DFT results

ordered Ba₀.₂₅Sr₀.₇₅Te (Cmmm, no. 65) by PET-MAD-S 1.6 (machine-learned potential) (remark: without LO-TO splitting) -> highest optical phonon frequency at Γ 142 cm⁻¹
Ca₂Zr₃O₈ (C2/m, no. 12) by PBE0 (remark: without LO-TO splitting) -> highest optical phonon frequency at Γ 655 cm⁻¹
Ag₂Ni₂AsP (P4mm, no. 99) by DFT (PBEsol) (remark: without LO-TO splitting) -> highest optical phonon frequency at Γ 311 cm⁻¹
Co4AlIn2Ge (Pmmm), +3% biaxial strain in the (001) plane by CHGNet 0.3.0 (machine-learned potential) (remark: without LO-TO splitting) -> highest optical phonon frequency at Γ 258 cm⁻¹
Ti2PtAl3 (R-3m) by HISS (remark: doubtful: a missing or small moment may come from starting with too little spin, or none; without LO-TO splitting) -> highest optical phonon frequency at Γ 554 cm⁻¹
MoPt3 (I4/mmm) by EAM (force field) (remark: without LO-TO splitting) -> highest optical phonon frequency at Γ 176 cm⁻¹
In7P2As2Sb3 (R3m), +2.4% uniaxial strain along [0001] by PET-OMat-S (machine-learned potential) (remark: without LO-TO splitting) -> highest optical phonon frequency at Γ 275 cm⁻¹
L12 Ni₃Al, (110) in-plane biaxial strain of +2.4% by HISS (remark: without LO-TO splitting) -> highest optical phonon frequency at Γ 335 cm⁻¹
gamma-H₄NI by PBEsol+D3(BJ) (remark: without LO-TO splitting) -> highest optical phonon frequency at Γ 3085 cm⁻¹
In7N3Sb4 (R3), at 6 GPa by DFT (PBEsol) (remark: without LO-TO splitting) -> highest optical phonon frequency at Γ 546 cm⁻¹
Mg₃PBr₃ (Pm-3m, no. 221) by DFT-LDA (remark: without LO-TO splitting) -> highest optical phonon frequency at Γ 265 cm⁻¹
RhNi₃Zn₄ (P4/mmm, no. 123) by r2SCAN meta-GGA (remark: without LO-TO splitting) -> highest optical phonon frequency at Γ 275 cm⁻¹
Sc₂TiN₃ (Immm, no. 71) by HSE06 hybrid DFT (remark: without LO-TO splitting) -> highest optical phonon frequency at Γ 607 cm⁻¹
B3 ZnO, under +1.12% shear between [001] and [110] by DFT (PBEsol) (remark: without LO-TO splitting) -> highest optical phonon frequency at Γ 386 cm⁻¹; vs experiment: unstrained ZnO (P63mc): highest zone-centre phonon = 551.7 cm⁻¹ (single crystal, 10 K, inelastic neutron scattering)
La2Au (P-3m1) by r2SCAN meta-GGA (remark: without LO-TO splitting) -> highest optical phonon frequency at Γ 102 cm⁻¹
Lu₅In (P4/mmm, no. 123), keeping the Y₅In lattice by r2SCAN meta-GGA (remark: without LO-TO splitting) -> highest optical phonon frequency at Γ 106 cm⁻¹
InGa₄PAs₄ (R3m, no. 160), 3 GPa by r2SCAN meta-GGA (remark: without LO-TO splitting) -> highest optical phonon frequency at Γ 377 cm⁻¹
NaSc₂BiO₆ (R3, no. 146), 8 GPa by DFT (PBEsol) (remark: without LO-TO splitting) -> highest optical phonon frequency at Γ 682 cm⁻¹
In₄AlGaP₂As₄ (Cm, no. 8), (001) in-plane biaxial strain of +1.5% by r2SCAN meta-GGA (remark: without LO-TO splitting) -> highest optical phonon frequency at Γ 345 cm⁻¹
TaTiRu₃ (Cmcm, no. 63) by DFT (PBEsol) (remark: without LO-TO splitting) -> highest optical phonon frequency at Γ 294 cm⁻¹
Pt₂AuZn₃ (P4/mmm, no. 123), 3 GPa by DFT (PBEsol) (remark: without LO-TO splitting) -> highest optical phonon frequency at Γ 221 cm⁻¹
HfIrAu₂ (P4/mmm, no. 123) by DFT (PBEsol) (remark: without LO-TO splitting) -> highest optical phonon frequency at Γ 163 cm⁻¹
SrAl₂P₂ (R-3m, no. 166), keeping the SrIn₂P₂ lattice by PET-OMat-S (machine-learned potential) (remark: without LO-TO splitting) -> highest optical phonon frequency at Γ 376 cm⁻¹
ordered InP₀.₂₅As₀.₇₅ (Amm2, no. 38) by DFT (PBEsol) (remark: without LO-TO splitting) -> highest optical phonon frequency at Γ 296 cm⁻¹
Zr₃Sc₃Ru₂Pd₄ (I4/mmm, no. 139) by MACE-MPA-0 (machine-learned potential) (remark: without LO-TO splitting) -> highest optical phonon frequency at Γ 229 cm⁻¹
CaSc₂Pd₃ (P4/mmm, no. 123), keeping the CaSc₂Ni₃ lattice by HSE06 hybrid DFT (remark: without LO-TO splitting) -> highest optical phonon frequency at Γ 273 cm⁻¹
PtAg₅ (P-6m2, no. 187) by EAM (force field) (remark: without LO-TO splitting) -> highest optical phonon frequency at Γ 170 cm⁻¹
CdGa4P4Se (R3m), on the lattice of CdGa4As4Se by PET-OMat-S+D3(BJ) (machine-learned potential) (remark: without LO-TO splitting) -> highest optical phonon frequency at Γ 333 cm⁻¹
SrAl₂O₄ (C2, no. 5), (010) in-plane biaxial strain of +1.5% by r2SCAN meta-GGA (remark: without LO-TO splitting) -> highest optical phonon frequency at Γ 913 cm⁻¹
Ti2W3C5 (Amm2) by MACE-MPA-0 (machine-learned potential) (remark: without LO-TO splitting) -> highest optical phonon frequency at Γ 625 cm⁻¹
Ta₂Ti₂CN (P-3m1, no. 164) by HSE06 hybrid DFT (remark: without LO-TO splitting) -> highest optical phonon frequency at Γ 697 cm⁻¹
SrO₄Br₂ (Ccce, no. 68), keeping the SrO₄Cl₂ lattice by vdW-DF-cx (remark: doubtful: it relaxed to a cell whose proportions differ from the given one's by over 8%; without LO-TO splitting) -> highest optical phonon frequency at Γ 690 cm⁻¹